Computed values

compound & symmetry & system & theory & remark & result & observed \\
\hline
α-Ti (0001) surface & - & 13.9 Å slab & PBEsol & - & work function φ 3.9 eV & work function 4.6 eV ((0001) face) \\
ZnCd$_2$Mg$_3$Se$_6$ & Cm & phosphorus incorporated on the selenium sublattice (P$_{Se}$) (site 5 of 6), dopant: P, 16.7% & LAK & doubtful: the moment doesn't fit the electron count, so bands are partly filled on this k-mesh & net spin magnetic moment per cell 0.583 μB; largest on-site spin moment 0.179 μB & - \\